Experiment gives BN (F-43m) a zone-centre TO phonon of 1054.7 cm⁻¹ (cubic, zinc blende, 298 K, Raman scattering). Within r²SCAN-L, c-BN is found to have a Γ-point TO mode frequency of 1018 cm⁻¹.
When PbS (Fm-3m) is measured, the zone-centre TO phonon is 70 cm⁻¹ (far-infrared spectroscopy). Within PET-OMAD, harmonic, on a structure that the potential relaxed and DFT didn't, galena (PbS) in Fm-3m is found to have a Γ-point TO mode frequency of 71.4 cm⁻¹.
Within rVV10, B2 LuIr is found to have a magnetic moment of 0.00 μB/atom.
Within rVV10, NaV$_2$O$_4$ in C2/c (remark: in its own antiferromagnetic order) is found to have a magnetic moment of 0.00 μB/atom.
DyCuGe in P6$_3$mc was studied in DFT-LDA, where its formation energy per atom equals -0.75 eV/atom.
Within vdW-DF-cx, B2 TiNi in Pm-3m is found to have a magnetic moment of 0.00 μB/atom.
Experiment gives Y3Al5O12 (Ia-3d) a static permittivity of 10.6 (300 K, whispering-gallery modes). YAG (Y$_3$Al$_5$O$_{12}$) was studied in HSEsol, where its static k value equals 10.7.
Within PBE0, rock-salt YbS is found to have a shear modulus (isotropic average) of 45.0 GPa, a polycrystalline elastic modulus E of 107 GPa, a ν (polycrystalline) of 0.194, an elastic stiffness coefficient c$_{11}$ of 142 GPa, an elastic stiffness coefficient c$_{12}$ of 16.9 GPa and an elastic stiffness coefficient c$_{13}$ of 16.9 GPa.
FeGe(OH)6 in P1 was studied in PBE+U, where its formation energy per atom equals -1.42 eV/atom.
Experiment gives SnTe (Fm-3m) a formation enthalpy of -60.67 kJ/mol. Within revPBE+D3, rock-salt SnTe is found to have a formation energy per atom of -0.28 eV/atom.
Experimentally, SrF2 (Fm-3m) has a bulk modulus of 70 GPa (cubic, 293 K, polycrystal average from single-crystal data). cubic SrF$_2$ was studied in BEEF-vdW, where its B$_0$ equals 58 GPa.
Measurements on C (Fd-3m) find a band gap of 5.47 eV (diamond, undoped). cubic diamond (C) was studied in HSE, where its calculated energy band gap equals 5.33 eV.
Measurements on Ho (P63/mmc) find a volume of 31.12 Å³/atom (diffraction). Within r²SCAN0, hcp Ho in P63/mmc is found to have a mean atomic volume of 32.4 Å^3/atom.
cesium silver indium chloride double perovskite was studied in revTPSS, where its formation energy per atom equals -1.42 eV/atom.
LaB$_4$ in P4/mbm was studied in rVV10, where its formation energy per atom equals -0.53 eV/atom.
As measured, CoSi2 (Fm-3m) has a formation enthalpy of -102.9 kJ/mol. fluorite-type CoSi$_2$ in Fm-3m was studied in optB86b-vdW, where its formation energy per atom equals -0.46 eV/atom.
Within SCAN, ZrSeS in P3m1 is found to have a formation energy per atom of -1.67 eV/atom.
As measured, ZnSe (F-43m) has a formation enthalpy of -163 kJ/mol (298 K). Within PET-MAD (a learned potential that was trained on r²SCAN), at its own relaxed structure and not DFT's, cubic ZnSe is found to have a formation energy per atom of -0.87 eV/atom.
FeSb2O4 in P42/mbc was studied in PBE+D3 (remark: D3 may have made this false), where its formation energy per atom equals -1.21 eV/atom.
Measurements on CuFeSe2 (P-42c) find a volume of 21.12 Å³/atom (diffraction). Within HSE06+D3, CuFeSe$_2$ in P-42m (remark: D3 may have made this false) is found to have a mean atomic volume of 20.8 Å^3/atom.
UB$_4$ in P4/mbm was studied in r²SCAN+rVV10, where its spin magnetic moment of U equals 1.82 Bohr magnetons.
Measurements on KF (Fm-3m) find a highest zone-centre phonon of 185.8 cm⁻¹. Within BEEF-vdW, KF in Fm-3m (remark: without LO-TO splitting) is found to have an ω$_{max}$(Γ) of 160 cm⁻¹.
Experimentally, Mg2GeSe4 (Pnma) has a band gap of 2.02 eV (orthorhombic, single crystal). Mg2GeSe4 in Pnma was studied in r²SCAN+D4, where its calculated energy band gap equals 1.86 eV.
Measurements on KNb3O8 (Cmcm) find a = 3.799, b = 21.16, c = 8.903 Å (diffraction, on the paper's own axes). Within r²SCAN+D4, KNb$_3$O$_8$ in Cmcm is found to have a lattice parameter a of 3.792 Å, a b-axis length of 21.257 Å and a lattice constant c of 8.927 Å.
Within revTPSS, Zr5Ge3 in P63/mcm is found to have a formation energy per atom of -0.94 eV/atom.
Within B3LYP, Be$_3$Mn$_4$Si$_3$O$_{12}$S in P-43n is found to have a shear modulus (isotropic average) of 50.6 GPa, a polycrystalline elastic modulus E of 133 GPa, a ν (polycrystalline) of 0.312, an elastic stiffness coefficient c$_{11}$ of 173 GPa, an elastic stiffness coefficient c$_{12}$ of 90.0 GPa and an elastic stiffness coefficient c$_{13}$ of 90.0 GPa.
When GdN (Fm-3m) is measured, the ordered moment is 7 μB (film, 79.4 nm, for Gd, SQUID saturation magnetisation). Within r²SCAN+D3, rock-salt GdN is found to have a spin magnetic moment of Gd of 6.92 Bohr magnetons.
Nb$_2$C in Pnma was studied in GGA-PBE, where its lattice parameter a equals 10.963 Å.
Re$_2$Al in I4/mmm was studied in PET-MAD (a learned potential that was trained on r²SCAN), at its own relaxed structure and not DFT's, where its mean atomic volume equals 14.2 Å^3/atom.
Within HSE, SnF4 in I4/mmm is found to have a calculated energy band gap of 5.74 eV.
Measurements on Ni3TeO6 (R3) find a formation enthalpy of -1265 kJ/mol (powder, 298 K, transpiration vapour pressure). Ni3TeO6 in R3 was studied in r²SCAN, where its formation energy per atom equals -1.20 eV/atom.
Within HSE06+D3, triclinic CuWO4 in P-1 (remark: in its own antiferromagnetic order) is found to have a magnetic moment of 0.00 μB/atom.